compound & symmetry & system & theory & result & measured \\
\hline
Zr$_3$ScN$_5$ & No. 62 & - & r2SCAN & net magnetization 0.0 μB/atom & - \\
Pt$_2$Ni$_2$Mn$_4$B & No. 123 & - & r2SCAN & E$_f$ -0.3 eV atom⁻¹ & - \\
Mo$_3$BN$_5$ & No. 147 & - & r2SCAN & E$_f$ -0.6 eV atom⁻¹ & - \\
Mn2Al2O7 & P-1 & (-121) surface & r2SCAN & surface energy 1.4 J/m^2 & - \\
Ti$_2$Cu$_3$LiO$_6$ & No. 12 & - & r2SCAN & net magnetization 0.0 μB/atom & - \\
FeNaO$_2$ & No. 152 & - & HSE06 & volume 13 Å³ per atom & FeNaO2 (Pna21): volume 13.60 Å³/atom (diffraction) \\
CoZr$_3$ & No. 63 & (041) face & r2SCAN & work function 3.5 eV & - \\
Sn$_2$HgCu$_2$O$_4$ & No. 8 & - & r2SCAN+rVV10 & volume 13 Å³ per atom & - \\